| formula | space group | case | theory | remark | result | expt. |
|---|---|---|---|---|---|---|
| Mg2CdZn3S6 | #156 | - | MACE-MPA-0 (machine-learned potential) | without LO-TO splitting | highest phonon wavenumber at q = 0 (without LO–TO splitting) 355 cm^-1 | - |
| Al5NP4 | #44 | under uniaxial strain of +1.6% in the [010] direction | PBE+D3(BJ) | - | direction-averaged hole mass mh (harmonic mean) 0.453 mₑ | - |
| infinite-layer CaCoO2 | #123 | under uniaxial strain of +1.6% in the [100] direction | BLYP+U | - | density of states at the Fermi level 0.296 states/eV per atom; average vF 3.997 10⁵ m/s; spin polarization around the Fermi energy -64.90 %; largest single-site spin moment (m_max) 2.409 Bohr magnetons | - |
| ZrWS3Se | #156 | - | rev-vdW-DF2 | - | calculated density 6.055 g/cc; mean NN distance 2.518 angstrom; unit cell dimension a 3.390 angstrom; cell length c 12.41 angstrom; mean distance d_avg of the 6 nearest atoms from the Zr site 2.542 angstrom | - |
| HfCoNi2Si4 | #6 | under uniaxial strain of +0.8% in the [100] direction | DFT (PBE) | - | unit cell dimension a 5.055 angstrom; b 3.425 angstrom; cell length c 6.611 angstrom; calculated density 7.029 g/cc; mean NN distance 2.352 angstrom; shortest bond length from Hf to its first coordination sphere 2.728 angstrom | - |
| CuAlNBr | #24 | - | DFT (PBEsol) | - | unit cell dimension a 4.837 angstrom; b 4.894 angstrom; cell length c 10.96 angstrom; calculated density 4.723 g/cc; mean NN distance 2.017 angstrom; shortest bond length from N to its first coordination sphere 1.830 angstrom | - |
| CsLiZnF4 | #123 | pressurized to 6 GPa | PET-OMAD-S (machine-learned potential) | - | mean atomic volume 14.3 Å^3/atom | - |
| zinc-blende scandium nitride | #216 | - | r2SCANh | - | calculated Eg^dir 3.546 eV | ScN (rock-salt, Fm-3m): smallest direct gap = 2.1 eV |
| NbWMo2Se8 | #187 | [1-100] axis strained by +1.5%, remaining dimensions unchanged | rev-vdW-DF2 | - | mean density of states in a window of roughly ±0.4 eV centred on EF 0.242 states/eV per atom | - |
| ordered PtNiGe0.75Sn1.25 | #6 | - | RPBE | - | mean density of states in a window of roughly ±0.4 eV centred on EF 0.438 states/eV per atom | - |
| ZrMn2 Laves phase | - | - | DFT (PBEsol) | - | mean density of states in a window of roughly ±0.4 eV centred on EF 1.291 states/eV per atom; spin polarization around the Fermi energy 12.16 %; largest single-site spin moment (m_max) 0.930 Bohr magnetons | - |
| LiPt3 | Pm-3m | - | MACE-MPA-0 (machine-learned potential) | - | G_VRH 77.89 GPa; E_VRH 203.0 GPa; stiffness matrix element C11 242.0 GPa; stiffness matrix element C12 136.9 GPa; stiffness matrix element C44 101.5 GPa; ν (Hill average) 0.303 | - |
| low cristobalite (silica) | - | under uniaxial strain of -2% in the [001] direction | non-SCC DFTB (tight binding) | - | mean atomic volume 13.2 Å^3/atom | unstrained SiO2 (P41212): volume = 14.11 Å³/atom (10 K, diffraction) |
| LiCuTa2O6 | #155 | - | DFT (PBEsol) | - | unit cell dimension a 5.180 angstrom; cell length c 13.91 angstrom; calculated density 8.139 g/cc; mean NN distance 1.972 angstrom | - |
| ordered ZnS0.2Se0.6Te0.2 | #44 | - | DFT (PBE) | - | incompressibility 55 GPa | - |
| Cd4HgZnSe6 | Cm | at 4 GPa | HSE06@PBE | - | calculated Eg^dir 1.181 eV | - |
| KAgTe | P4/nmm | +1% uniaxial strain along [100] | PET-MAD-S 1.6+D3(BJ) (machine-learned potential) | - | mean atomic volume 29.5 Å^3/atom | - |
| rock-salt sodium bromide | #225 | - | DFT (r2SCAN) | - | melting point 982.6 K | melting point = 735 °C |
| Fe2Ni | #139 | pressurized to 3 GPa | DFT (PBE) | - | mean atomic volume 11.3 Å^3/atom | - |
| Li5FBr4 | #139 | - | DFT (PBE) | - | calculated E_gap 3.81 eV | - |
| NbWTe4 | - | sheet, +2% biaxial strain in its plane | DFT (PBE) | - | energy difference ΔE with respect to the unstrained lattice 7.077 meV per atom; average in-plane stress (tensile positive) 1.449 N/m | - |
| antifluorite magnesium stannide | #225 | - | PBE+D3(BJ) | doubtful | mean density of states in a window of roughly ±0.2 eV centred on EF 0.078 states/eV per atom | - |
| SrCuP | #194 | - | PET-OMat-S (machine-learned potential) | - | formation energy -0.83 eV/atom | - |
| Li2PNO2 | #36 | - | DFT (r2SCAN) | - | lowest Γ-point phonon frequency excluding acoustic modes (imaginary reported as negative) 202.7 cm^-1; average high-frequency dielectric constant 2.854; directionally averaged long-wavelength refractive index 1.689 | - |